r²SCAN predicts that cubic Rb2SiF6 in Fm-3m (-0.5% uniaxial strain along [001]) has a static dielectric constant of 4.7.
PBE predicts that Co3Fe5Nb4 in P6_3/mmc, No. 194 has a highest spin magnetic moment among all atomic sites of 1.460 μ_B.
r²SCAN predicts that Al2GaN3 in Immm, No. 71 has a harmonic mean of the directional hole effective masses of 0.720 mₑ.
SCAN gives alpha-MgSO4 (uniaxial strain ε = +2.4% along [010]) a theoretical minimum direct energy gap of 6.363 eV.
PBEsol0 gives Sr2TiSnO6 in P4/mmm a theoretical minimum direct energy gap of 4.562 eV.
PET-OMAD-S (machine-learned potential) gives TiZrHf2O8 in P-42m, No. 111 (+1.5% strain along [100], no Poisson relaxation) a ΔE vs. the undeformed cell of 2.700 meV per atom and a uniaxial tensile stress (negative in compression) of 5.090 GPa.
HSE06@PBE predicts that an isolated sheet of ordered SnS1.5Se0.5 has a theoretical minimum direct energy gap of 1.909 eV.
PBEsol gives willemite-II Si3N4 a minimum optical phonon frequency ω_min at the Γ point (imaginary modes negative) of 273.1 1/cm.
PBEsol gives La2AsO2 in I4/mmm, No. 139 a formation enthalpy of -2.72 eV/atom.
HSE06@PBE gives Hf2ZrBa3O9 in P4/mmm, No. 123 a theoretical Eg of 5.22 eV.
r²SCAN predicts that NbRuSr2O6 in I4/m, No. 87 ((001) biaxial strain, ε = -1.5%) has a net magnetization of 0.10 Bohr magnetons per atom.
LDA predicts that Mn2HfTiO6 in R3 has a net magnetization of 0.00 Bohr magnetons per atom.
PBE predicts that Ru3PdSiGe3 in Pm, No. 6 has a mean atomic volume of 15.2 Å3/atom.
PBE gives NbBiO4 in P-4m2, No. 115 a formation enthalpy of -1.74 eV/atom.
PBE0 predicts that ordered GaTe0.5Se0.5 in P-3m1, No. 164 (uniaxial strain ε = +1.5% along [1-100]) has a theoretical Eg of 1.69 eV. Experiment gives GaTe0.5Se0.5 (alloy, monoclinic, C2/m) a band gap of 1.8 eV (nanostructure, photoluminescence).
HSE06 gives SbFeO3 in R3c (+1% biaxial strain in the (0001) plane) a theoretical minimum direct energy gap of 3.164 eV and a highest spin magnetic moment among all atomic sites of 4.122 μ_B.
PBEsol gives MoWSi2C4 in P3m1, No. 156 a unit-cell parameter a of 3.091 Å, a cell length c of 11.02 Å, a mass density of 6.994 g/cc, a mean NN distance of 1.918 Å, a min. W–1NN distance of 2.007 Å and a distance from W to its farthest first-shell neighbor of 2.098 Å.
HSE06 predicts that InTe in P63/mmc has a theoretical minimum direct energy gap of 0.957 eV. Measurements on InTe (P63/mmc) find a band gap of 2.1 eV (film, 1 layer, scanning tunnelling spectroscopy).
PET-OMat-S (machine-learned potential) predicts that WNbGe2 in Pmmm, No. 47 (at 3 GPa) has a mean atomic volume of 16.2 Å3/atom.
r²SCAN gives ZrLi2SO6 in R3, No. 146 a me* of 0.90 mₑ.
rev-vdW-DF2 gives Ge2SbGaTe5 in P3m1, No. 156 an electronic density of states near the Fermi level (within about 0.2 eV) of 0.299 states/eV per atom.
LDA gives CsN3 in P4/mmm, No. 123 an ε∞ (isotropic average) of 2.735, a long-wavelength index of refraction (isotropic average) of 1.654, an optical anisotropy Δn (ne − no) of 0.403 and a minimum optical phonon frequency ω_min at the Γ point (imaginary modes negative) of 117.3 1/cm.
PBEsol predicts that BiAgO2 in P6_3/mmc, No. 194 has a minimum optical phonon frequency ω_min at the Γ point (imaginary modes negative) of 10.75 1/cm, an ε∞ (isotropic average) of 6.652 and a long-wavelength index of refraction (isotropic average) of 2.579.
PBEsol predicts that GeSi7 in R3m has a formation enthalpy of 0.01 eV/atom.